| compound | symmetry | case | method | remark | result | observed |
|---|---|---|---|---|---|---|
| ordered CaMgSn0.75Ge0.25 | No. 107 | - | r²SCAN | - | volume 26.5 Å³/atom | - |
| Ca3SnS4 (calcium tin sulfide) | No. 123 | under an applied pressure of 6 GPa | B1WC | - | calculated min. direct gap 0.655 eV | - |
| HfZr2PbO8 (hafnium zirconium lead oxide) | No. 121 | under an applied pressure of 2.5 GPa | r²SCAN | - | static dielectric constant ε0 62.4 | - |
| CdAs2 (cadmium arsenide) | No. 96 | - | PBEsol | - | softest optical mode frequency at q = 0 (negative if unstable) 26.90 cm^-1 | - |
| Sb6O8S | No. 148 | - | r²SCAN | - | K0 36 GPa | - |
| K2Li2ThO4 (potassium lithium thorium oxide) | No. 12 | biaxially strained by -1.5% in the (001) plane | PBEsol | - | static dielectric constant ε0 9.9 | - |
| ordered Mg0.5Cd0.5SnP2 | No. 82 | - | HSE06 | - | volume 25.2 Å³/atom | - |
| Yb-Pd-Cu compound YbPdCu4 | No. 216 | - | optB88-vdW | - | volume 14.4 Å³/atom | - |
| hexagonal diamond Si | No. 194 | biaxially strained by +2% in the (11-20) plane | LDA | - | strain energy 10.39 meV per atom; mean in-plane stress (negative in compression) 4.170 GPa | - |
| alpha-Ti | - | -1% axial strain in the [11-20] direction | MACE-MPA-0 (machine-learned potential) | - | volume 17.2 Å³/atom | unstrained Ti (P63/mmc): volume = 17.66 Å³/atom (diffraction) |
| AgGaTe2 (silver gallium telluride) | No. 115 | - | PET-OMAD-S (machine-learned potential) | - | GH 17.33 GPa; polycrystalline Young's modulus (Hill) 46.30 GPa; c11 72.77 GPa; c12 27.34 GPa; c13 40.14 GPa; c33 61.47 GPa | - |
| Ca2CuPtN | P4/mmm | - | PBEsol | - | volume 17.2 Å³/atom | - |
| BaAu2SnS2Se2 | No. 5 | lattice parameters set to BaAg2SnS2Se2 values | PBEsol | - | nearest-neighbor distance averaged over all atoms 2.504 Å; mean Au-site bond distance (CN = 5) 2.719 Å | - |
| HfPtSe2Te2 | No. 8 | - | HSE06+D3(BJ) | - | calculated energy gap 0.00 eV | - |
| K2NaZnF6 (potassium sodium zinc fluoride) | No. 87 | - | HSE06 | without LO-TO splitting | highest Γ-point phonon frequency 487 cm^-1 | - |
| PdZnSb2 (palladium zinc antimonide) | No. 164 | - | HISS | - | calculated energy gap 0.00 eV | - |
| TaNbCN | No. 186 | - | AM05 | - | D(E) averaged from about 0.2 eV below to about 0.2 eV above EF 0.306 states/eV per atom | - |
| ordered Zr0.5Ti0.5Al3 | No. 187 | - | HSE06 | - | volume 16.5 Å³/atom | - |
| GaBNAs | P-6m2 | - | LDA | doubtful: the gap is so narrow that the bands may be crossed or inverted | calculated min. direct gap 0.292 eV | - |
| ScBiO2I2 | No. 99 | lattice parameters set to YBiO2I2 values | SevenNet-l3i5+D3(BJ) (machine-learned potential) | - | softest optical mode frequency at q = 0 (negative if unstable) -28.38 cm^-1 | - |
| Sc-Ru-Co compound Sc2RuCo | No. 123 | - | LDA | without LO-TO splitting | highest Γ-point phonon frequency 329 cm^-1 | - |
| PtRhB2 (platinum rhodium boride) | No. 119 | under an applied pressure of 3 GPa | PET-MAD-S 1.6 (machine-learned potential) | without LO-TO splitting | highest Γ-point phonon frequency 869 cm^-1 | - |
| Hf2CAs | R3m | - | PBEsol | - | room-temperature resistivity 44.1 μΩ-cm | - |
| Hf2In2N | R-3m | at 8 GPa | HSE06 | - | volume 17.6 Å³/atom | - |
| Sn3Si6C | No. 44 | - | HSE03 | - | calculated energy gap 0.00 eV | - |
| TaN | P-62m | - | r²SCAN | - | product of resistivity and electron mean free path along the c direction 39.18 10⁻¹⁶ Ω m² | - |
| BVO4 | I-4 | - | r²SCAN | - | volume 14.0 Å³/atom | - |
| RuAlCl6 (ruthenium aluminum chloride) | No. 166 | - | r²SCAN+rVV10 | not the ground state | maximum spin magnetic moment on a single atom 0.756 Bohr magnetons | - |
| In2AlGaNAs3 | No. 8 | - | PBEsol | - | formation energy -0.23 eV atom⁻¹ | - |
| Ir-Au compound Ir2Au | No. 227 | - | r²SCAN-L | - | volume 16.9 Å³/atom | - |
| Zr-Ta-Rh compound ZrTa2Rh9 | No. 164 | -2% axial strain in the [11-20] direction | HSE06 | - | volume 14.3 Å³/atom | - |
| Ca2CdNSb | No. 123 | - | HSE12 | - | softest optical mode frequency at q = 0 (negative if unstable) 35.27 cm^-1 | - |